DFT results

Task: estimate the r2SCAN+rVV10 result for the lanthanum magnesium gallium telluride LaMgGaTe4 [Pnma].
Answer: compression modulus 37 GPa

Task: estimate the DFT (r2SCAN) result for the manganese zinc arsenide MnZn2As2 [Ibam].
Answer: compression modulus 41 GPa

Task: estimate the DFT (r2SCAN) result for the copper magnesium oxide Cu6MgO8 [Fm-3m].
Answer: compression modulus 148 GPa

Q: What does DFT-PBEsol give for the manganese iron nitride MnFeN2 [I-42d]?
A: The compression modulus is 283 GPa.

Q: What does DFT (r2SCAN) give for fcc Ir [Fm-3m]?
A: The compression modulus is 380 GPa.
As measured, it has a bulk modulus of 370.37 GPa (cubic, 298 K).

Q: What does r2SCAN+U give for Na2Co(CO3)2 [R-3]?
A: The compression modulus is 80 GPa.

Q: What does DFT (r2SCAN) give for Ti4NbAl [P21/m]?
A: The compression modulus is 121 GPa.

Task: estimate the DFT (r2SCAN) result for Li2Mg9Ni4HfO16 [I4/mmm].
Answer: compression modulus 166 GPa

Task: estimate the DFT (r2SCAN) result for the rhenium carbide Re2C [P6_3mc].
Answer: compression modulus 420 GPa
Experimentally, Re2C (P63/mmc) has a bulk modulus of 375 GPa (single crystal, single-crystal XRD under compression).

Task: estimate the r2SCAN+U result for the tungsten oxide W3O8 [P-1].
Answer: compression modulus 29 GPa

Task: estimate the DFT (r2SCAN) result for the manganese palladium boride Mn2Pd2B [P4/mmm].
Answer: compression modulus 125 GPa

Task: estimate the r2SCAN+U result for calcium-ferrite-type CaCr2O4.
Answer: compression modulus 194 GPa
When it is measured, the bulk modulus is 183 GPa (295 K, synchrotron X-ray diffraction to 16.2 GPa).